Simulation summary

GGA-PBEsol gives Sc₂Zr₂FeRuCo₂ [I4mm] (+2.4% biaxial strain in the (001) plane) a DOS within ~0.2 eV of EF of 0.425 states/eV per atom, an energy relative to the unstrained structure of 17.76 meV/atom and an average in-plane normal stress (+ tensile, − compressive) of 7.469 GPa.
GGA-PBEsol gives KNaCaSn [F-43m] a minimum optical phonon frequency ω_min at the Γ point (imaginary modes negative) of 95.03 1/cm.
HSE predicts that MgAl2O4 [Cmcm] has a calculated lowest direct band-gap energy E_dir of 7.106 eV.
r2SCAN+SOC gives ordered Hg₀.₂₅Mg₀.₇₅S [R3m] a directionally averaged hole effective mass (harmonic mean) of 1.013 m_e.
vdW-DF gives Ag2HgGeS4 [I-42m] an atomic volume of 25.3 Å^3/atom.
HSE03 gives NbCo₂Ga [I4/mmm] a magnetic moment of 0.54 μB per atom. Experimentally, NbCo2Ga (Fm-3m) has a saturation moment per atom of 0.3475 μB.
SevenNet-l3i5 (machine-learned potential) predicts that CdAl₄As₄S [R3m] has an incompressibility of 62 GPa.
MACE-MPA-0 (machine-learned potential) predicts that MoCuAl [P4/nmm] has an incompressibility of 160 GPa.